Relaxed structures from a DFT study of Pt on As's site in As2Se3 (C2/m)

They can include metastable forms and reference structures, such as a clean host or a free molecule. Learned potentials proposed many of the starting structures, and made any amorphous part.

A periodic cell (As19PtSe30, charge +1), relaxed in r2SCAN+rVV10 with forces of up to 0.30 eV/Å left:
50
Lattice="-0.8078 0 9.4708 6.8407 -9.333 0.0162 6.8407 9.333 0.0162" pbc="T T T"
Se 5.109 -1.873 0.183
Se 5.109 1.883 0.184
Se 4.988 -5.54 0.283
Se 4.987 5.549 0.284
Se 11.651 0.003 0.417
As 9.357 0.003 1.21
As 9.441 -3.744 1.361
As 2.732 -1.891 1.389
As 2.732 1.897 1.392
As 9.44 3.753 1.36
Se 6.757 0.003 2.615
Se 7.047 -3.866 2.684
Se 7.043 3.874 2.679
Se 7.386 -7.665 3.023
Se 7.383 7.671 3.024
Se 10.024 -1.782 3.148
Se 3.523 -3.834 3.188
Se 10.021 1.788 3.151
Se 3.526 3.839 3.188
Se 4.169 0.004 3.364
As 7.803 -1.944 4.028
As 7.797 1.948 4.022
As 8.181 -5.611 4.207
As 8.176 5.616 4.203
Pt 1.72 0.002 4.467
As 4.911 -1.817 5.28
As 4.907 1.827 5.28
As 4.837 -5.629 5.407
As 11.691 0.003 5.427
As 4.831 5.635 5.406
Se 2.552 -1.775 5.965
Se 2.549 1.781 5.966
Se 9.406 -3.648 6.253
Se 9.414 0.005 6.311
Se 9.412 3.656 6.255
Se 5.809 0.005 6.704
Se 5.807 -7.504 6.781
Se 5.715 -3.8 6.809
Se 5.711 3.808 6.809
Se 5.804 7.511 6.779
As 10.063 -1.857 8.115
As 10.065 1.864 8.116
As 3.375 -3.772 8.231
As 3.374 3.774 8.237
As 3.375 0.002 8.252
Se 7.759 -1.957 9.054
Se 7.761 1.964 9.052
Se 7.818 -5.744 9.344
Se 1.058 0.002 9.292
Se 7.819 5.747 9.339

A periodic cell (As19PtSe30, charge +1, atomic moments summing to 1.4 μB), relaxed in r2SCAN+rVV10 with forces of up to 0.27 eV/Å left:
50
Lattice="-0.8078 0 9.4708 6.8407 -9.333 0.0162 6.8407 9.333 0.0162" pbc="T T T"
Se 5.035 -5.536 0.257
Se 4.951 -1.858 0.268
Se 11.877 0.009 0.271
Se 4.951 1.841 0.272
Se 5.041 5.534 0.284
As 9.473 -3.715 1.345
As 9.522 0.013 1.31
As 9.469 3.735 1.33
As 2.64 -1.815 1.43
As 2.651 1.81 1.41
Se 7.123 -0.002 2.639
Se 7.122 -3.748 2.691
Se 7.117 3.761 2.672
Se 3.654 0.024 2.956
Se 7.257 -7.627 3.064
Se 7.216 7.64 3.069
Se 3.475 -3.723 3.164
Se 10.293 -1.871 3.19
Se 10.278 1.856 3.194
Se 3.489 3.734 3.152
As 8.058 -1.86 4.049
As 8.046 1.871 4.043
As 8.142 -5.572 4.174
As 8.104 5.585 4.168
Pt 1.572 0.01 4.496
As 4.842 -1.83 5.344
As 4.848 1.852 5.342
As 4.79 -5.603 5.362
As 11.714 -0.003 5.422
As 4.796 5.611 5.394
Se 2.467 -1.764 6.058
Se 2.477 1.784 6.062
Se 9.408 3.696 6.248
Se 9.402 -3.704 6.275
Se 9.471 -0.015 6.32
Se 5.728 -3.66 6.685
Se 5.742 -0.001 6.748
Se 5.708 3.662 6.728
Se 5.796 -7.445 6.763
Se 5.804 7.451 6.78
As 10.18 1.851 8.145
As 10.182 -1.825 8.163
As 3.27 -0.011 8.235
As 3.252 -3.788 8.253
As 3.267 3.805 8.256
Se 7.785 -5.552 9.246
Se 7.842 -1.846 9.18
Se 0.96 0.017 9.213
Se 7.846 1.847 9.184
Se 7.792 5.534 9.216

A periodic cell (As19PtSe30, charge +3), relaxed in r2SCAN+rVV10 with forces of up to 0.15 eV/Å left:
50
Lattice="-0.8078 0 9.4708 6.8407 -9.333 0.0162 6.8407 9.333 0.0162" pbc="T T T"
Se 5.113 -1.87 0.169
Se 5.105 1.852 0.157
Se 4.974 -5.57 0.279
Se 4.988 5.552 0.263
Se 11.692 -0.008 0.404
As 9.402 0.004 1.209
As 9.435 -3.714 1.346
As 9.415 3.716 1.313
As 2.811 -1.9 1.454
As 2.793 1.899 1.463
Se 7.021 -3.825 2.646
Se 6.751 0.001 2.556
Se 6.98 3.851 2.63
Se 7.433 -7.674 3.034
Se 7.42 7.666 3.029
Se 10.014 -1.761 3.146
Se 9.981 1.803 3.139
Se 3.494 -3.87 3.175
Se 3.492 3.869 3.208
Se 4.048 -0.023 3.305
As 7.774 -1.898 3.986
As 7.73 1.917 3.958
As 8.122 -5.563 4.184
As 8.127 5.56 4.165
Pt 1.738 -0.012 4.484
As 4.969 -1.822 5.337
As 4.861 -5.653 5.429
As 11.707 0.002 5.449
As 4.952 1.837 5.359
As 4.851 5.653 5.433
Se 2.591 -1.823 5.968
Se 2.571 1.791 5.998
Se 9.421 -3.628 6.264
Se 9.442 -0.002 6.318
Se 9.426 3.622 6.265
Se 5.817 -7.51 6.821
Se 5.739 -3.79 6.797
Se 5.828 -0.002 6.787
Se 5.726 3.774 6.816
Se 5.803 7.516 6.827
As 10.078 -1.848 8.108
As 10.095 1.852 8.11
As 3.35 -3.79 8.223
As 3.352 -0.001 8.229
As 3.34 3.786 8.223
Se 7.773 1.925 9.045
Se 7.77 -1.927 9.072
Se 7.841 5.767 9.342
Se 7.828 -5.747 9.389
Se 1.109 0.017 9.406

A periodic cell (As19PtSe30, atomic moments summing to 0.7 μB), relaxed in r2SCAN+rVV10 with forces of up to 0.27 eV/Å left:
50
Lattice="-0.8078 0 9.4708 6.8407 -9.333 0.0162 6.8407 9.333 0.0162" pbc="T T T"
Se 5.027 -5.531 0.266
Se 4.962 -1.854 0.29
Se 11.876 0.003 0.267
Se 4.962 1.863 0.289
Se 5.026 5.54 0.266
As 9.451 -3.732 1.316
As 9.52 0.003 1.304
As 9.45 3.739 1.317
As 2.658 -1.804 1.46
As 2.658 1.809 1.463
Se 7.128 0.003 2.649
Se 7.126 -3.758 2.689
Se 7.124 3.765 2.688
Se 3.667 0.003 2.98
Se 7.23 -7.628 3.081
Se 7.23 7.634 3.083
Se 3.493 -3.739 3.169
Se 10.302 -1.856 3.177
Se 10.3 1.862 3.178
Se 3.496 3.745 3.168
As 8.075 1.872 4.049
As 8.078 -1.866 4.051
As 8.135 -5.583 4.189
As 8.132 5.589 4.189
Pt 1.556 0.004 4.518
As 4.845 -1.844 5.329
As 4.84 1.851 5.328
As 4.785 -5.599 5.37
As 11.694 0.004 5.407
As 4.783 5.605 5.369
Se 2.475 -1.777 6.065
Se 2.473 1.784 6.068
Se 9.397 -3.688 6.249
Se 9.454 0.004 6.305
Se 9.399 3.696 6.252
Se 5.723 -3.663 6.69
Se 5.764 0.004 6.707
Se 5.72 3.67 6.688
Se 5.79 -7.448 6.758
Se 5.789 7.456 6.757
As 10.17 -1.842 8.147
As 10.17 1.848 8.148
As 3.249 -3.773 8.269
As 3.267 0.001 8.27
As 3.248 3.776 8.273
Se 7.792 -5.538 9.211
Se 7.834 -1.845 9.162
Se 0.973 0.002 9.234
Se 7.835 1.851 9.161
Se 7.791 5.542 9.21

A periodic cell (As19PtSe30, charge +2, atomic moments summing to 0.7 μB), relaxed in r2SCAN+rVV10 with forces of up to 0.26 eV/Å left:
50
Lattice="-0.8078 0 9.4708 6.8407 -9.333 0.0162 6.8407 9.333 0.0162" pbc="T T T"
Se 5.104 -1.867 0.162
Se 5.102 1.876 0.159
Se 4.98 -5.547 0.274
Se 4.98 5.553 0.272
Se 11.67 0.002 0.408
As 9.38 0.003 1.202
As 9.429 -3.729 1.34
As 9.428 3.737 1.339
As 2.761 -1.898 1.426
As 2.76 1.905 1.427
Se 6.75 0.003 2.596
Se 7.029 -3.85 2.668
Se 7.022 3.858 2.664
Se 7.409 -7.673 3.026
Se 7.406 7.676 3.03
Se 10.017 -1.78 3.138
Se 10.01 1.79 3.139
Se 3.504 -3.849 3.184
Se 3.506 3.855 3.184
Se 4.142 0.003 3.336
As 7.79 -1.931 4.012
As 7.78 1.935 4.006
As 8.154 -5.59 4.194
As 8.151 5.592 4.192
Pt 1.737 0.003 4.485
As 4.934 -1.829 5.312
As 4.929 1.838 5.311
As 4.843 -5.637 5.407
As 11.701 0.003 5.437
As 4.842 5.644 5.408
Se 2.562 -1.789 5.967
Se 2.559 1.791 5.971
Se 9.412 -3.634 6.249
Se 9.426 0.003 6.308
Se 9.414 3.642 6.254
Se 5.805 0.004 6.739
Se 5.806 -7.498 6.801
Se 5.722 -3.8 6.808
Se 5.718 3.806 6.811
Se 5.804 7.507 6.802
As 10.072 -1.851 8.107
As 10.075 1.859 8.108
As 3.357 -3.775 8.226
As 3.346 0.001 8.241
As 3.357 3.78 8.227
Se 7.759 -1.941 9.052
Se 7.761 1.948 9.051
Se 7.824 5.759 9.349
Se 7.822 -5.753 9.356
Se 1.071 0.004 9.356

A periodic cell (As19PtSe30, charge +1), relaxed in r2SCAN+rVV10:
50
Lattice="-0.8078 0 9.4708 6.8407 -9.333 0.0162 6.8407 9.333 0.0162" pbc="T T T"
Se 5.001 -1.741 0.214
Se 5.003 1.741 0.213
Se 5.04 -5.569 0.343
Se 5.044 5.569 0.339
Se 11.887 0.001 0.356
As 9.552 -3.719 1.3
As 2.717 -1.855 1.327
As 2.719 1.856 1.327
As 9.549 3.721 1.301
As 9.585 0.003 1.362
Se 7.063 -7.459 2.694
Se 7.037 -3.746 2.708
Se 7.054 -0.002 2.719
Se 7.033 3.744 2.705
Se 7.059 7.46 2.692
Se 3.417 -0.003 3.235
Se 3.457 -3.731 3.291
Se 10.268 -1.881 3.264
Se 10.264 1.88 3.261
Se 3.463 3.725 3.3
As 1.155 -0.002 4.043
As 8.025 -5.624 4.088
As 8.008 -1.88 4.069
As 8.004 1.877 4.066
As 8.022 5.622 4.084
As 4.804 -1.966 5.284
As 4.802 1.963 5.279
As 4.822 -5.628 5.404
As 11.662 0 5.443
As 4.816 5.628 5.398
Se 9.435 -3.73 6.35
Se 2.621 -1.776 6.374
Se 9.445 0 6.388
Se 2.619 1.773 6.374
Se 9.438 3.73 6.35
Se 5.812 -3.734 6.723
Se 5.809 3.732 6.716
Se 5.796 -7.476 6.792
Se 5.541 -0.004 6.767
Se 5.795 7.476 6.789
Pt 3.383 -0.001 8.019
As 3.383 -3.771 8.182
As 10.219 -1.858 8.192
As 10.218 1.858 8.193
As 3.385 3.768 8.179
Se 7.895 -5.609 9.183
Se 7.892 -1.87 9.224
Se 1.162 0 9.171
Se 7.891 1.863 9.222
Se 7.892 5.605 9.181

A periodic cell (As19PtSe30, charge -1), relaxed in r2SCAN+rVV10 with forces of up to 0.11 eV/Å left:
50
Lattice="-0.8078 0 9.4708 6.8407 -9.333 0.0162 6.8407 9.333 0.0162" pbc="T T T"
Se 4.993 -1.75 0.115
Se 4.997 1.779 0.135
Se 11.903 0.035 0.262
Se 5.041 5.552 0.281
Se 4.989 -5.669 0.391
As 2.666 1.862 1.199
As 9.495 3.762 1.233
As 9.657 -3.537 1.436
As 2.729 -1.846 1.354
As 9.601 -0.067 1.545
Se 7.169 7.497 2.673
Se 7.127 -7.447 2.79
Se 7.133 -0.036 2.818
Se 7.032 3.737 2.787
Se 7.08 -3.767 2.897
Se 3.492 -3.729 3.144
Se 10.537 -1.862 3.051
Se 3.534 -0.047 3.153
Se 10.277 1.853 3.342
Se 3.548 3.687 3.413
As 1.317 -0.015 4.056
As 8.139 5.653 4.093
As 8.075 -5.624 4.235
As 8.034 1.931 4.173
As 7.751 -1.856 4.394
As 4.747 2.093 5.141
As 5.329 -1.899 5.27
As 4.761 -5.578 5.372
As 11.448 0.049 5.379
As 4.648 5.677 5.352
Se 9.347 3.783 6.238
Se 9.278 -3.71 6.337
Se 2.63 1.729 6.274
Se 9.257 -0.02 6.413
Se 2.44 -1.816 6.52
Se 5.748 3.802 6.621
Se 5.713 -7.472 6.672
Se 5.819 -3.787 6.787
Se 5.628 -0.057 6.816
Se 5.645 7.525 6.754
As 3.233 -3.609 8.016
Pt 3.382 0.002 7.955
As 10.176 -1.772 8.153
As 3.298 3.789 8.2
As 10.165 1.909 8.327
Se 1.145 0.036 9.13
Se 7.842 -5.681 9.153
Se 7.837 1.88 9.214
Se 7.818 5.577 9.203
Se 7.854 -1.886 9.352

A periodic cell (As19PtSe30, charge -3), relaxed in r2SCAN+rVV10:
50
Lattice="-0.8078 0 9.4708 6.8407 -9.333 0.0162 6.8407 9.333 0.0162" pbc="T T T"
Se 5.046 1.634 0.077
Se 4.93 -2 0.309
Se 4.936 5.528 0.33
Se 5.007 -5.635 0.36
Se 11.768 -0.044 0.414
As 2.773 1.602 1.116
As 2.565 -1.827 1.23
As 9.471 -3.85 1.32
As 9.399 -0.058 1.265
As 9.423 3.741 1.543
Se 6.926 -0.061 2.577
Se 7.074 3.677 2.626
Se 6.968 -3.813 2.704
Se 7.119 -7.448 2.803
Se 7.103 7.46 3.001
Se 10.086 -1.882 3.116
Se 3.503 -0.047 3.114
Se 3.468 3.814 3.075
Se 10.18 1.777 3.213
Se 3.53 -3.749 3.305
As 7.882 1.847 3.942
As 7.819 -1.913 3.966
As 1.292 0.044 4.111
As 8.174 -5.691 4.196
As 8.318 5.826 4.503
As 4.887 2.179 5.151
As 4.789 -5.606 5.412
As 4.777 5.82 5.351
As 11.768 0.022 5.497
As 4.819 -1.743 6.046
Se 2.673 1.902 6.07
Se 2.372 -1.929 6.243
Se 9.39 -3.677 6.302
Se 9.515 -0.028 6.28
Se 9.385 3.606 6.29
Se 6.168 0.731 6.564
Se 5.821 3.978 6.551
Se 5.849 -7.472 6.797
Se 5.822 7.493 6.843
Se 5.755 -3.939 6.91
Pt 4.658 -0.392 8.049
As 3.329 3.643 8.073
As 10.085 -1.875 8.194
As 3.272 -3.898 8.318
As 10.144 1.849 8.282
Se 7.893 -5.736 9.034
Se 7.783 -1.836 9.054
Se 0.914 -0.109 9.21
Se 7.845 1.921 9.199
Se 7.763 5.514 9.255

A periodic cell (As19PtSe30, charge -2, atomic moments summing to 0.7 μB), relaxed in r2SCAN+rVV10 with forces of up to 0.16 eV/Å left:
50
Lattice="-0.8078 0 9.4708 6.8407 -9.333 0.0162 6.8407 9.333 0.0162" pbc="T T T"
Se 4.997 -1.804 0.041
Se 4.949 -5.566 0.274
Se 11.89 0.044 0.319
Se 5.107 1.866 0.284
Se 5.09 5.609 0.333
As 2.804 1.885 1.238
As 2.769 -1.847 1.318
As 9.385 3.725 1.295
As 9.691 -3.562 1.461
As 9.621 -0.129 1.546
Se 7.034 -3.837 2.745
Se 7.04 -0.12 2.684
Se 7.022 3.609 2.684
Se 7.167 -7.436 2.798
Se 7.254 7.566 2.909
Se 10.45 -1.87 3.093
Se 3.676 -0.005 3.195
Se 3.618 -3.719 3.272
Se 10.23 1.806 3.27
Se 3.555 3.731 3.364
As 7.921 1.892 4.025
As 8.091 -5.628 4.165
As 1.453 0.049 4.154
As 7.412 -1.925 4.262
As 8.372 5.874 4.421
As 4.969 -1.923 5.093
As 4.862 1.98 5.222
As 4.735 -5.659 5.317
As 11.491 0.001 5.442
As 4.74 5.632 5.397
Se 9.342 3.689 6.227
Se 2.213 -1.887 6.333
Se 2.711 1.773 6.325
Se 9.382 -3.737 6.384
Se 9.274 -0.037 6.433
Se 5.849 3.788 6.643
Se 5.729 -7.509 6.707
Se 5.692 -3.772 6.652
Se 5.587 -0.055 6.699
Se 5.692 7.532 6.773
Pt 3.439 -0.027 7.918
As 3.229 -3.743 8.033
As 10.164 -1.824 8.158
As 10.14 1.866 8.28
As 3.423 3.776 8.254
Se 7.95 -5.707 9.143
Se 1.252 -0.015 9.156
Se 7.829 1.917 9.211
Se 7.794 5.623 9.248
Se 7.877 -1.929 9.28

A periodic cell (As19PtSe30, atomic moments summing to 0.6 μB), relaxed in r2SCAN+rVV10 with forces of up to 0.24 eV/Å left:
50
Lattice="-0.8078 0 9.4708 6.8407 -9.333 0.0162 6.8407 9.333 0.0162" pbc="T T T"
Se 4.993 -1.737 0.249
Se 4.995 1.756 0.228
Se 11.832 0.019 0.331
Se 5.023 5.611 0.333
Se 5.008 -5.587 0.356
As 9.535 -3.748 1.294
As 2.697 -1.829 1.336
As 2.702 1.848 1.334
As 9.526 3.775 1.309
As 9.522 0.021 1.36
Se 7.063 -7.45 2.711
Se 7.035 -3.764 2.713
Se 7.037 0.008 2.732
Se 7.009 3.787 2.71
Se 7.051 7.486 2.703
Se 3.442 -3.728 3.233
Se 3.429 0.004 3.236
Se 10.219 1.898 3.244
Se 10.236 -1.859 3.264
Se 3.469 3.749 3.265
As 1.172 0.012 4.04
As 8.047 -5.607 4.088
As 7.983 -1.875 4.083
As 7.967 1.899 4.074
As 8.028 5.635 4.072
As 4.903 2.009 5.308
As 4.828 -5.624 5.437
As 4.938 -1.968 5.351
As 11.574 0.019 5.417
As 4.786 5.662 5.399
Se 9.405 -3.733 6.333
Se 9.429 3.77 6.33
Se 2.72 -1.772 6.39
Se 9.354 0.017 6.375
Se 2.713 1.788 6.383
Se 5.833 3.781 6.734
Se 5.753 -7.491 6.788
Se 5.848 -3.756 6.777
Se 5.604 0 6.785
Se 5.742 7.517 6.762
Pt 3.395 0.004 8.04
As 3.383 -3.74 8.187
As 10.161 -1.843 8.196
As 10.153 1.872 8.194
As 3.394 3.766 8.165
Se 7.891 -5.614 9.168
Se 7.844 -1.864 9.227
Se 1.114 0.023 9.196
Se 7.839 1.872 9.219
Se 7.883 5.644 9.158

A periodic cell (As19PtSe30, charge -3), relaxed in r2SCAN+rVV10 with forces of up to 0.14 eV/Å left:
50
Lattice="-0.8078 0 9.4708 6.8407 -9.333 0.0162 6.8407 9.333 0.0162" pbc="T T T"
Se 5.042 -1.783 0.049
Se 5.043 1.782 0.049
Se 11.946 0.003 0.191
Se 5.011 -5.653 0.264
Se 5.016 5.654 0.264
As 2.778 -1.888 1.265
As 2.778 1.888 1.266
As 9.649 -3.581 1.391
As 9.637 3.586 1.393
As 9.761 0.001 1.715
Se 7.315 -7.526 2.823
Se 7.025 -3.776 2.812
Se 7.136 -0.004 2.752
Se 7.02 3.77 2.803
Se 7.313 7.53 2.825
Se 10.539 -1.844 3.12
Se 10.534 1.846 3.121
Se 3.626 -3.744 3.224
Se 3.805 -0.001 3.17
Se 3.632 3.742 3.227
As 8.252 -5.653 4.157
As 1.645 0.001 4.184
As 8.25 5.655 4.152
As 7.551 -1.891 4.306
As 7.541 1.888 4.298
As 5.107 -1.939 5.134
As 5.097 1.939 5.126
As 4.654 -5.64 5.316
As 11.275 0.001 5.333
As 4.657 5.639 5.316
Se 9.274 -3.749 6.279
Se 9.273 3.75 6.279
Se 9.093 -0.003 6.434
Se 2.363 -1.795 6.452
Se 2.36 1.793 6.455
Se 5.631 -7.54 6.59
Se 5.782 -3.806 6.645
Se 5.781 3.804 6.638
Se 5.63 7.543 6.592
Se 5.559 -0.002 6.714
Pt 3.342 0 7.928
As 3.229 -3.694 8.022
As 3.229 3.689 8.021
As 10.099 -1.831 8.231
As 10.1 1.833 8.233
Se 7.869 -5.679 9.24
Se 1.178 -0.001 9.186
Se 7.866 5.676 9.241
Se 7.856 -1.927 9.274
Se 7.855 1.924 9.275

A periodic cell (As19PtSe30, charge +1), relaxed in HSE06:
50
Lattice="-0.8078 0 9.4708 6.8407 -9.333 0.0162 6.8407 9.333 0.0162" pbc="T T T"
Se 4.981 -1.734 0.179
Se 4.983 1.734 0.178
Se 5.023 -5.566 0.327
Se 11.865 0.001 0.34
Se 5.026 5.566 0.322
As 9.571 -3.712 1.302
As 2.739 -1.852 1.321
As 2.741 1.853 1.321
As 9.567 3.716 1.304
As 9.603 0.003 1.369
Se 7.092 -7.461 2.71
Se 7.066 -3.748 2.728
Se 7.08 -0.002 2.734
Se 7.061 3.744 2.725
Se 7.089 7.462 2.708
Se 3.425 -0.003 3.227
Se 3.459 -3.731 3.301
Se 10.271 -1.874 3.261
Se 10.268 1.872 3.258
Se 3.464 3.725 3.31
As 1.181 -0.001 4.043
As 8.042 -5.622 4.091
As 8.027 -1.881 4.067
As 8.023 1.879 4.065
As 8.039 5.619 4.085
As 4.781 -1.956 5.28
As 4.777 1.956 5.273
As 4.793 -5.625 5.406
As 4.788 5.624 5.4
As 11.642 0 5.453
Se 9.423 -3.725 6.356
Se 2.625 -1.776 6.371
Se 9.438 0 6.404
Se 2.623 1.773 6.371
Se 9.426 3.725 6.356
Se 5.779 -3.732 6.696
Se 5.777 3.73 6.688
Se 5.771 -7.475 6.773
Se 5.498 -0.003 6.764
Se 5.769 7.474 6.77
Pt 3.367 0 8.008
As 3.367 -3.781 8.182
As 10.209 -1.857 8.185
As 10.208 1.856 8.187
As 3.368 3.778 8.179
Se 7.919 -5.602 9.207
Se 7.92 -1.876 9.241
Se 1.178 0 9.206
Se 7.919 1.869 9.24
Se 7.917 5.599 9.204

A periodic cell (As19PtSe30, net moment 1 μB), relaxed in HSE06 with forces of up to 0.16 eV/Å left:
50
Lattice="-0.8078 0 9.4708 6.8407 -9.333 0.0162 6.8407 9.333 0.0162" pbc="T T T"
Se 4.977 -1.751 0.238
Se 4.971 1.759 0.209
Se 4.983 -5.586 0.344
Se 11.805 0.016 0.331
Se 4.997 5.608 0.323
As 9.549 -3.746 1.307
As 2.712 -1.821 1.324
As 2.713 1.84 1.319
As 9.539 3.771 1.319
As 9.531 0.02 1.362
Se 7.083 -7.456 2.722
Se 7.055 -3.761 2.731
Se 7.051 0.009 2.747
Se 7.029 3.782 2.73
Se 7.071 7.492 2.716
Se 3.447 -3.731 3.227
Se 3.427 0.005 3.219
Se 10.228 1.89 3.24
Se 10.243 -1.851 3.256
Se 3.473 3.755 3.257
As 1.186 0.013 4.043
As 8.065 -5.607 4.08
As 8.005 -1.872 4.072
As 7.99 1.898 4.065
As 8.045 5.632 4.065
As 4.878 2.014 5.31
As 4.814 -5.63 5.439
As 4.906 -1.967 5.357
As 11.576 0.019 5.437
As 4.78 5.67 5.407
Se 9.409 -3.733 6.333
Se 9.429 3.771 6.332
Se 2.707 -1.763 6.396
Se 9.368 0.018 6.378
Se 2.711 1.785 6.378
Se 5.57 -0.002 6.742
Se 5.801 3.798 6.709
Se 5.738 -7.494 6.782
Se 5.821 -3.768 6.752
Se 5.727 7.521 6.761
Pt 3.401 0.003 8.048
As 3.365 -3.741 8.193
As 10.144 -1.845 8.198
As 10.139 1.87 8.198
As 3.37 3.765 8.17
Se 7.914 -5.607 9.184
Se 7.868 -1.871 9.242
Se 1.122 0.021 9.218
Se 7.863 1.88 9.234
Se 7.908 5.636 9.176

A periodic cell (As19PtSe30, charge -1), relaxed in HSE06 with forces of up to 0.15 eV/Å left:
50
Lattice="-0.8078 0 9.4708 6.8407 -9.333 0.0162 6.8407 9.333 0.0162" pbc="T T T"
Se 5 -1.757 0.059
Se 5.003 1.751 0.087
Se 11.8 0.063 0.29
Se 5.006 5.555 0.28
Se 4.952 -5.676 0.406
As 2.749 1.858 1.145
As 9.498 3.769 1.231
As 2.792 -1.844 1.344
As 9.684 -3.498 1.412
As 9.581 -0.066 1.575
Se 7.236 7.516 2.664
Se 7.167 -7.452 2.846
Se 7.084 -0.06 2.849
Se 7.026 3.736 2.83
Se 7.065 -3.812 2.944
Se 10.512 -1.839 3.004
Se 3.507 -3.758 3.148
Se 3.591 -0.043 3.146
Se 10.224 1.807 3.333
Se 3.558 3.717 3.464
As 1.383 -0.019 4.039
As 8.164 5.641 4.071
As 8.001 1.903 4.176
As 8.082 -5.65 4.281
As 7.64 -1.885 4.4
As 4.72 2.175 5.082
As 5.267 -1.936 5.26
As 4.761 -5.603 5.353
As 4.682 5.736 5.44
As 11.467 0.037 5.457
Se 9.351 3.779 6.202
Se 2.667 1.741 6.263
Se 9.301 -3.716 6.38
Se 9.262 -0.023 6.45
Se 2.434 -1.825 6.517
Se 5.759 3.877 6.573
Se 5.702 -7.481 6.683
Se 5.807 -3.839 6.736
Se 5.634 -0.131 6.784
Se 5.632 7.567 6.84
Pt 3.418 -0.018 7.914
As 3.221 -3.605 7.998
As 10.098 -1.727 8.172
As 3.285 3.825 8.168
As 10.102 1.931 8.336
Se 7.884 -5.727 9.096
Se 1.224 0.025 9.139
Se 7.824 1.936 9.195
Se 7.859 5.612 9.217
Se 7.841 -1.908 9.34

A periodic cell (As19PtSe30, charge -2, net moment 1 μB), relaxed in HSE06:
50
Lattice="-0.8078 0 9.4708 6.8407 -9.333 0.0162 6.8407 9.333 0.0162" pbc="T T T"
Se 4.95 -5.555 0.254
Se 11.848 0.051 0.334
Se 5.099 1.873 0.27
Se 5.057 5.6 0.329
As 2.831 1.887 1.205
As 2.825 -1.834 1.3
As 9.381 3.731 1.303
As 9.7 -3.546 1.44
As 9.654 -0.121 1.547
Se 7.042 3.541 2.63
Se 7.021 -0.138 2.708
Se 7.201 -7.434 2.822
Se 7.029 -3.844 2.801
Se 7.298 7.581 2.922
Se 10.451 -1.874 3.052
Se 3.692 0.015 3.185
Se 3.631 -3.712 3.295
Se 10.208 1.774 3.292
Se 3.555 3.732 3.398
As 7.9 1.831 4.002
As 1.477 0.083 4.122
As 8.119 -5.618 4.184
As 7.359 -1.939 4.297
As 8.388 5.894 4.42
As 4.947 -1.929 5.097
As 4.858 1.992 5.205
As 4.724 -5.653 5.322
As 4.725 5.637 5.42
As 11.467 -0.003 5.471
Se 9.352 3.666 6.232
Se 2.181 -1.936 6.327
Se 2.737 1.777 6.317
Se 9.382 -3.733 6.414
Se 9.272 -0.04 6.465
Se 5.67 -3.773 6.641
Se 5.851 3.812 6.604
Se 5.711 -7.519 6.689
Se 5.571 -0.045 6.674
Se 5.648 7.532 6.804
Pt 3.44 -0.019 7.899
As 3.204 -3.75 7.994
As 10.118 -1.806 8.136
As 10.147 1.913 8.322
As 3.428 3.781 8.259
Se 7.983 -5.753 9.107
Se 1.293 -0.018 9.167
Se 7.854 1.967 9.217
Se 7.878 -1.937 9.3
Se 7.824 5.624 9.285
Se 4.178 -1.804 9.467

A periodic cell (As19PtSe30, charge -3), relaxed in HSE06:
50
Lattice="-0.8078 0 9.4708 6.8407 -9.333 0.0162 6.8407 9.333 0.0162" pbc="T T T"
Se 5.018 1.587 0.025
Se 4.91 -2.012 0.298
Se 4.909 5.526 0.334
Se 5.003 -5.648 0.353
Se 11.743 -0.03 0.404
As 2.796 1.566 1.094
As 9.411 -0.059 1.246
As 9.497 -3.877 1.317
As 2.584 -1.841 1.258
As 9.37 3.735 1.593
Se 6.942 -0.088 2.599
Se 7.079 3.61 2.605
Se 6.973 -3.808 2.727
Se 7.144 -7.428 2.807
Se 7.132 7.521 3.032
Se 10.097 -1.903 3.074
Se 3.528 -0.014 3.101
Se 3.443 3.843 3.065
Se 10.164 1.763 3.239
Se 3.493 -3.761 3.298
As 7.883 1.794 3.939
As 7.862 -1.92 3.963
As 1.336 0.101 4.099
As 8.155 -5.646 4.173
As 8.323 5.891 4.51
As 4.917 2.215 5.175
As 4.779 5.842 5.355
As 4.769 -5.641 5.457
As 11.738 0.03 5.475
As 4.813 -1.82 6.034
Se 2.701 1.965 6.043
Se 2.39 -1.924 6.231
Se 9.417 -3.672 6.316
Se 9.515 -0.038 6.281
Se 9.379 3.597 6.305
Se 6.131 0.72 6.543
Se 5.826 4.025 6.545
Se 5.838 -7.479 6.769
Se 5.828 7.528 6.796
Se 5.713 -3.959 6.94
Pt 4.624 -0.427 8.01
As 3.325 3.632 8.078
As 10.078 -1.853 8.172
As 10.124 1.875 8.301
As 3.265 -3.926 8.377
Se 7.925 -5.751 9.015
Se 7.818 -1.797 9.031
Se 0.906 -0.137 9.247
Se 7.86 1.925 9.21
Se 7.762 5.516 9.329

A periodic cell (As19PtSe30, net moment 1 μB), relaxed in HSE06 with forces of up to 0.15 eV/Å left:
50
Lattice="-0.8078 0 9.4708 6.8407 -9.333 0.0162 6.8407 9.333 0.0162" pbc="T T T"
Se 4.942 1.764 0.134
Se 5.044 -5.614 0.347
Se 5.062 -1.89 0.35
Se 4.973 5.536 0.289
Se 11.841 -0.028 0.357
As 9.5 -3.739 1.338
As 9.573 -0.02 1.349
As 2.716 1.828 1.288
As 9.579 3.704 1.301
As 2.8 -1.875 1.355
Se 7.081 -3.742 2.738
Se 7.048 0.026 2.708
Se 7.07 3.756 2.708
Se 7.118 -7.491 2.822
Se 7.109 7.449 2.751
Se 10.24 -1.858 3.202
Se 3.486 -0.015 3.215
Se 3.501 3.776 3.239
Se 3.462 -3.745 3.343
Se 10.252 1.851 3.261
As 7.989 -1.882 4.034
As 8.002 1.877 4.049
As 1.255 -0.023 4.094
As 8.035 5.607 4.104
As 8.154 -5.684 4.19
As 4.724 1.978 5.217
As 4.792 -1.916 5.311
As 4.804 -5.597 5.401
As 4.776 5.642 5.404
As 11.661 0.007 5.462
Se 2.523 1.9 6.139
Se 9.393 -3.678 6.311
Se 2.645 -1.786 6.409
Se 9.447 0.01 6.385
Se 9.46 3.723 6.377
Se 5.82 -3.718 6.689
Se 5.476 0.059 6.747
Se 5.722 3.745 6.683
Se 5.797 -7.474 6.762
Se 5.763 7.474 6.789
Pt 3.375 -0.005 8.007
As 10.17 -1.847 8.197
As 10.205 1.876 8.168
As 3.304 3.78 8.169
As 3.442 -3.747 8.26
Se 7.853 -5.627 9.214
Se 7.88 -1.855 9.219
Se 1.204 -0.03 9.217
Se 7.92 1.909 9.202
Se 7.967 5.598 9.209
